DFT results

Sr2ZnS3 (space group Pnma), +2.4% biaxial strain in the (001) plane; PET-OMAD-S (machine-learned potential); volume: 23.5 Å³/atom
Cd2AsCl (space group R3m, #160); r²SCAN+D3(BJ); volume: 28.7 Å³/atom
Na2YSe2F (space group Cmmm); SevenNet-0 (machine-learned potential); volume: 24.3 Å³/atom
ZrGeN2 (space group R-3m); revPBE; volume: 13.4 Å³/atom
TaRu (space group P4/mmm, #123), at 3 GPa; LAK; volume: 16.2 Å³/atom; vs observed: TaRu (P4/mmm) at ambient pressure: volume = 15.96 Å³/atom (diffraction)
Sn3Ta3C4Ge2 (space group P3m1, #156); LDA; volume: 17.5 Å³/atom
ZnSiCl6 (space group R-3, #148); GGA-PBE; volume: 21.5 Å³/atom
Ca3Co3B4O12 (space group R3, #146); PBE+U; volume: 12.2 Å³/atom
wurtzite indium antimonide (space group P63mc, #186); PBE+D3; volume: 35.9 Å³/atom; vs observed: InSb (F-43m): volume = 33.98 Å³/atom (diffraction)
Cr4NbN5 (space group Immm, #71); GGA-PBEsol; volume: 9.0 Å³/atom
ordered WS0.5Se1.5 (space group P3m1, #156); PBE+D3(BJ); volume: 19.2 Å³/atom
InAl2N3 (space group Cc), +0.75% biaxial strain in the (010) plane; GGA-PBEsol; volume: 12.0 Å³/atom
Sn2HfGeN4 (space group Cm, #8); PET-OMat-S (machine-learned potential); volume: 15.9 Å³/atom
Au2CuSn3 (space group P63/mcm, #193); GGA-PBE; volume: 22.7 Å³/atom
MoCr2Si6 (space group C222, #21), +1% biaxial strain in the (001) plane; PET-OMat-S (machine-learned potential); volume: 12.7 Å³/atom
TiRuO3 (space group R3c, #161); r²SCAN; volume: 10.3 Å³/atom
ordered In0.5Ga0.5Te (space group I222, #23); WC; volume: 29.3 Å³/atom
W2MoO9 (space group Cmmm, #65), -1.5% uniaxial strain along [001]; GGA-PBE; volume: 13.8 Å³/atom
sinoite (disilicon dinitride oxide); MACE-MPA-0+D3(BJ) (machine-learned potential); volume: 11.9 Å³/atom; vs observed: volume = 11.82 Å³/atom (diffraction)
B2PSb (space group P3m1); r²SCAN; volume: 14.8 Å³/atom
Pt6HfSi2 (space group P-6), at 9 GPa; GGA-PBEsol; volume: 14.8 Å³/atom
In3N2As (space group Imm2, #44), +1% biaxial strain in the (001) plane; GGA-PBEsol; volume: 19.0 Å³/atom
Mg2In2O5 (space group P63/mmc, #194), +1% biaxial strain in the (11-20) plane; PET-MAD-S 1.6 (machine-learned potential); volume: 13.1 Å³/atom
scandium aluminate (space group Cm, #8), -1.2% uniaxial strain along [001]; GGA-PBEsol; volume: 11.1 Å³/atom; vs observed: unstrained ScAlO3 (Pnma): volume = 9.30 Å³/atom (283 K, diffraction)
GeSc2Te4 (space group R3m, #160); rVV10; volume: 30.2 Å³/atom
barium antimonate (space group P-31m, #162); GGA-PBE; volume: 16.3 Å³/atom; vs observed: volume = 15.59 Å³/atom (294 K, diffraction)
ordered In0.5Al0.5N (space group P3m1, #156); r²SCAN+rVV10; volume: 12.9 Å³/atom
YCd4SbO4 (space group P4/mmm, #123); GGA-PBE; volume: 18.5 Å³/atom
ordered Hf0.5Zr0.5GeO4 (space group I-4, #82), -1% uniaxial strain along [110]; GGA-PBE; volume: 10.6 Å³/atom
ordered GaAs0.2Sb0.8 (space group I-4, #82); GGA-PBEsol; volume: 27.3 Å³/atom
BaMgSe2 (space group R-3m, #166), at 4 GPa; PBE+D4; volume: 25.5 Å³/atom
IrSn2 (space group Fm-3m, #225); CHGNet 0.3.0 (machine-learned potential); volume: 22.0 Å³/atom; vs observed: volume = 21.22 Å³/atom (diffraction)